Eu2W3O12 (C2/c): calculated and measured properties

Volume
- calculated, LDA: 13.19 Å³/atom
- calculated, r2SCAN+D4: 13.81 Å³/atom
- calculated, PBE0: 14.1 Å³/atom
- calculated, HSEsol: 13.63 Å³/atom
- calculated, BLYP: 15.26 Å³/atom
- calculated, r2SCAN0: 13.81 Å³/atom
- calculated, GGA-PBE: 14.65 Å³/atom
- calculated, r2SCAN+D3: 13.78 Å³/atom
- calculated, PBE+U: 14.67 Å³/atom
- calculated, r2SCANh: 13.89 Å³/atom
- calculated, r2SCAN+rVV10: 13.69 Å³/atom
- calculated, r²SCAN: 13.98 Å³/atom
- calculated, GGA-PBEsol: 13.89 Å³/atom
- calculated, HSE: 14.12 Å³/atom
- measured: 13.89 Å³/atom (diffraction)

Density
- calculated, r²SCAN: 7.32 g/cm³
- measured: 7440 kg/m³, or 7.44 g/cm³